DFT results

formula & symmetry & method & volume [Å³ per atom] & observed \\
\hline
HfSiO4 & Cmmm & DFT (r2SCAN) & 10.1 & HfSiO4 (I41/amd): volume = 10.73 Å³/atom (diffraction) \\
ordered Sn$_{0.1}$Ge$_{0.8}$Si$_{0.1}$ & Cm, #8 & PBEsol+D3(BJ) & 23.2 & - \\